We ran r²SCAN on a random solid solution of ZnxMg1−xGeAs2 (x = 0.375) in I-42d, No. 122 and found that its volume is 24 Å³ per atom.
We ran r²SCAN+rVV10 on Br3MoN in P-1, No. 2 and found that its volume is 27 Å³ per atom.
We ran r²SCAN+U on a random alloy of Ni0.75Mg0.25TiO3 in R-3 and found that its volume is 10 Å³ per atom.
We ran r²SCAN on Au2Ge in Pbcn, No. 60 and found that its volume is 19 Å³ per atom.
When a random solid solution of BxGa1−xN (x = 0.969) in F-43m, No. 216 is calculated with r²SCAN, the volume is 6 Å³ per atom.
When AgGaO2 in Pna21, No. 33 is calculated with r²SCAN, the volume is 14 Å³ per atom. Experiment gives it a volume of 13.59 Å³/atom (293 K, diffraction).
We ran r²SCAN on a random alloy of Co2Mn0.5V0.5Al in Fm-3m and found that its volume is 12 Å³ per atom.
We ran r²SCAN+rVV10 on a random solid solution of InxAl1−xSb (x = 0.378) in F-43m, No. 216 and found that its volume is 31 Å³ per atom.
We ran r²SCAN+rVV10 on a random solid solution of Ge(Se1−xSx)2 (x = 0.25) in I-42d, No. 122 and found that its volume is 26 Å³ per atom.
When a random solid solution of SnxMn1−xS (x = 0.75) in Pnma, No. 62 is calculated with r²SCAN+rVV10 (remark: The cell didn't keep the structure that is given, since its atoms moved up to 1.4 Å from their sites, so its values are those of a distorted form), the volume is 23 Å³ per atom.
We ran r²SCAN on Zr9Mo4Ni in P63/mmc and found that its volume is 20 Å³ per atom.
We ran r²SCAN on Al2Np in Fd-3m, No. 227 and found that its volume is 20 Å³ per atom.
We ran r²SCAN+U on a random solid solution of LuxY1−xVO3 (x = 0.5) in Pnma, No. 62 and found that its volume is 11 Å³ per atom.
We ran r²SCAN on ThCr2Si2-type As2BaNi2 and found that its volume is 20 Å³ per atom.
We ran r²SCAN on IrSc6Te2 in P-62m, No. 189 and found that its volume is 22 Å³ per atom.
When a random alloy of SrZr0.75Sn0.25O3 in Pnma is calculated with r²SCAN, the volume is 14 Å³ per atom.
When a random solid solution of HfxMo1−xO2 (x = 0.875) in P21/c, No. 14 is calculated with r²SCAN, the volume is 11 Å³ per atom.
We ran r²SCAN+rVV10 on berndtite (S2Sn) in P-3m1, No. 164 and found that its volume is 23 Å³ per atom.
When a random solid solution of ZrxPo1−xO2 (x = 0.486) in Fm-3m, No. 225 is calculated with r²SCAN (remark: The cell didn't keep the structure that is given, since its atoms moved up to 0.9 Å from their sites, so its values are those of a distorted form), the volume is 13 Å³ per atom.
We ran r²SCAN on BaCuP in P63/mmc, No. 194 and found that its volume is 23 Å³ per atom.
When a random solid solution of ZrxLa1−xGe (x = 0.5) in Pnma, No. 62 is calculated with r²SCAN, the volume is 23 Å³ per atom.
When a random solid solution of Cu2Hg0.25Mn0.75SiSe4 in Pmn21, No. 31 is calculated with r²SCAN, the volume is 22 Å³ per atom.
When cubic BaO3V is calculated with r²SCAN, the volume is 12 Å³ per atom.
When a random solid solution of GdxEr1−xVO4 (x = 0.5) in I41/amd, No. 141 is calculated with r²SCAN, the volume is 13 Å³ per atom.
We ran r²SCAN on CaO8V4 in Cm, No. 8 and found that its volume is 11 Å³ per atom.
We ran r²SCAN on a random alloy of CaZr0.75Rh0.25O3 in Pnma and found that its volume is 12 Å³ per atom.
When a random solid solution of HgxV1−xSe (x = 0.633) in F-43m, No. 216 is calculated with r²SCAN+rVV10, the volume is 27 Å³ per atom.
When a random alloy of Ni0.5Mg0.5Ta2O6 in P42/mnm is calculated with r²SCAN+U, the volume is 11 Å³ per atom.
We ran r²SCAN+rVV10 on a random solid solution of (SbxIn1−x)2S3 (x = 0.625) in Pnma, No. 62 (remark: The cell didn't keep the structure that is given, since its atoms moved up to 1.2 Å from their sites, so its values are those of a distorted form) and found that its volume is 24 Å³ per atom.
When Cl8H2RbRe in P-1, No. 2 is calculated with r²SCAN+rVV10, the volume is 25 Å³ per atom.
We ran r²SCAN on a random solid solution of CoxRu1−xGa (x = 0.733) in Pm-3m, No. 221 and found that its volume is 12 Å³ per atom.
When ordered HgTe0.5S0.5 in P-4m2, No. 115 is calculated with r²SCAN+rVV10, the volume is 30 Å³ per atom.